According to WC, orthorhombic HfTi2SnO8 in Imm2 has a formation enthalpy of -2.90 eV/atom.
According to PET-OMat-S (machine-learned potential), hexagonal Ru3Al2 in P-6m2 has a formation enthalpy of -0.10 eV/atom.
At the DFT (PBE) level, hexagonal Li2NCl in P-6m2 shows a formation enthalpy of -1.02 eV/atom.
At the r2SCAN meta-GGA level, rhombohedral Al2NP in R3m shows a formation enthalpy of -0.83 eV/atom.
At the BLYP level, orthorhombic Nb3TiO8 in C222 (remark: doubtful: it includes the strain energy of another functional's geometry) shows a formation enthalpy of -2.71 eV/atom.
According to MACE-MPA-0+D3(BJ) (machine-learned potential), rhombohedral ScAlN2 in R-3m has a formation enthalpy of -1.71 eV/atom.
According to WC, cubic Ni2SiO4 in Fd-3m (ferromagnetic) has a formation enthalpy of -1.53 eV/atom. In the lab, Ni2SiO4 (spinel, Fd-3m) shows a formation enthalpy of -328 kcal/mol, or -2.03 eV/atom (298 K).
According to r2SCAN meta-GGA, D023 HfAl3 has a formation enthalpy of -0.44 eV/atom. In experiments on HfAl3 (I4/mmm), the formation enthalpy is -148 kJ/mol (give or take 0.021, at 300 K, by direct drop calorimetry).
At the WC level, Zr2Au2In in P4/mbm (remark: doubtful: it includes the strain energy of another functional's geometry) shows a formation enthalpy of -0.55 eV/atom.
At the DFT (PBE) level, monoclinic Fe3Pt2Ni5 in C2/m shows a formation enthalpy of -0.07 eV/atom.
According to DFT-LDA, monoclinic Hf3Ti2MoN6 in Pm (remark: doubtful: it includes the strain energy of another functional's geometry) has a formation enthalpy of -1.87 eV/atom.
At the DFT-LDA level, fluorite-type Al2Cu shows a formation enthalpy of -0.22 eV/atom. In the lab, Al2Cu (θ, I4/mcm) shows a formation enthalpy of -40.2 kJ/mol.
At the revPBE level, tetragonal TiGeO4 in P-4m2 shows a formation enthalpy of -1.96 eV/atom.
At the DFT (PBE) level, Al2Ga2N3As in Cm shows a formation enthalpy of -0.46 eV/atom.
According to optB88-vdW, MnPtCo2 in P4mm (remark: doubtful: it includes the strain energy of another functional's geometry) has a formation enthalpy of -0.02 eV/atom.
According to DFT (PBE), HfZrTi2Cr8 in P3m1 has a formation enthalpy of -0.06 eV/atom.
According to SCAN, tetragonal GeGa2Se2Te2 in I-4m2 (remark: doubtful: it includes the strain energy of another functional's geometry) has a formation enthalpy of -0.13 eV/atom.
According to r2SCAN meta-GGA, Nb2HfO6 in P42/mnm has a formation enthalpy of -3.14 eV/atom.
According to SCAN, gamma′-Fe4C (remark: doubtful: it includes the strain energy of another functional's geometry) has a formation enthalpy of 0.12 eV/atom.
At the PET-OMAD-S (machine-learned potential) level, rhombohedral MgCdTe2 in R3m shows a formation enthalpy of -0.60 eV/atom.
According to PW91, trigonal Pt3In5Al in P3m1 (remark: doubtful: it includes the strain energy of another functional's geometry) has a formation enthalpy of -0.50 eV/atom.
According to PET-MAD-S 1.6 (machine-learned potential), orthorhombic Ti3MoSi4 in Pmmm has a formation enthalpy of -0.41 eV/atom.
At the DFT-LDA level, monoclinic Al4S3Se3 in P2/m shows a formation enthalpy of -1.04 eV/atom.
At the DFT (PBE) level, rhombohedral In3GaO6 in R32 (R32-ordered, unlike-pair fraction 38%) shows a formation enthalpy of -1.59 eV/atom.